[r²SCAN+rVV10] 1T-NbTe2 in P-3m1: mean atomic volume = 27 Å3/atom [experiment: NbTe2 (C2/m): volume = 26.20 Å³/atom (diffraction)]
[r²SCAN+U] Sr3Fe2RuO9 in P-3m1: mean atomic volume = 12 Å3/atom
[r2SCAN meta-GGA] BaGdZn3GaO7 in P63mc: mean atomic volume = 14 Å3/atom
[r2SCAN meta-GGA] Li2CN2 in I4/mmm: mean atomic volume = 12 Å3/atom [experiment: volume = 11.78 Å³/atom (diffraction)]
[r²SCAN+rVV10] Mg4TeSe2S in P-4m2: mean atomic volume = 27 Å3/atom
[r²SCAN+rVV10] InTeSe in P2_1/c: mean atomic volume = 31 Å3/atom
[r2SCAN meta-GGA] glaserite-type K3HoV2O8: mean atomic volume = 16 Å3/atom [experiment: volume = 16.03 Å³/atom (293 K, diffraction)]
[r²SCAN+U] Zn2VO4 in P4_122: mean atomic volume = 11 Å3/atom
[r2SCAN meta-GGA] SrMgP2O7 in P2_1/c: mean atomic volume = 13 Å3/atom [experiment: volume = 12.72 Å³/atom (293 K, diffraction)]
[r2SCAN meta-GGA] InTa7O19 in P-6c2: mean atomic volume = 12 Å3/atom
[r2SCAN meta-GGA] CuCrTeO6 in P4_2nm: mean atomic volume = 10 Å3/atom
[r2SCAN meta-GGA] Ag3WO3F3 in R3: mean atomic volume = 14 Å3/atom
[r²SCAN+U] Cr3BO6 in Pnma: mean atomic volume = 9 Å3/atom [experiment: volume = 9.14 Å³/atom (diffraction)]
[r2SCAN meta-GGA] Ba2ZnIrO6 in Fm-3m: mean atomic volume = 13 Å3/atom
[r²SCAN+rVV10] MgC2S2O6F6 in R-3: mean atomic volume = 13 Å3/atom
[r²SCAN+rVV10] Sr2GeSe4 in Ama2: mean atomic volume = 29 Å3/atom [experiment: volume = 28.70 Å³/atom (diffraction)]
[r²SCAN+rVV10] Ge3As2Se6 in R-3m: mean atomic volume = 22 Å3/atom
[r2SCAN meta-GGA] CaCTeO5 in Pbca: mean atomic volume = 13 Å3/atom [experiment: volume = 12.92 Å³/atom (diffraction)]
[r²SCAN+rVV10] MnPt3O8 in R-3m: mean atomic volume = 11 Å3/atom
[r2SCAN meta-GGA] NaAg3O2 in Ibam: mean atomic volume = 16 Å3/atom [experiment: volume = 16.00 Å³/atom (diffraction)]
[r2SCAN meta-GGA] YSc3S6 in P2_1/m: mean atomic volume = 20 Å3/atom
[r2SCAN meta-GGA] X2-Lu2SiO5: mean atomic volume = 13 Å3/atom [experiment: volume = 12.84 Å³/atom (293 K, diffraction)]
[r²SCAN+rVV10] Sr(HSeO3)2 in P-1: mean atomic volume = 13 Å3/atom
[r²SCAN+U] stillwellite-(Ce) (CeSiBO5): mean atomic volume = 11 Å3/atom [experiment: volume = 11.34 Å³/atom (diffraction)]